Computed values

Task: estimate the r²SCAN result for cubic boron nitride (F4̄3m) (remark: without LO-TO splitting).
Answer: highest zone-center phonon frequency 1040 cm-1
Measurements on it find a highest zone-centre phonon of 1055 cm⁻¹ (zinc blende, UV Raman).

Task: estimate the GGA-PBEsol result for cubic Ba₂TiPdO₆ (Fm3̄m).
Answer: formation energy -2.40 eV/atom

Q: What does SevenNet-l3i5 (machine-learned potential) give for monoclinic NbMoSi₄ (C2/m) (at 6 GPa)?
A: The volume is 13.9 Å³/atom.

Q: What does WC give for orthorhombic Na₂PbI₄ (Cmmm)?
A: The mean electron effective mass is 0.46 m_e.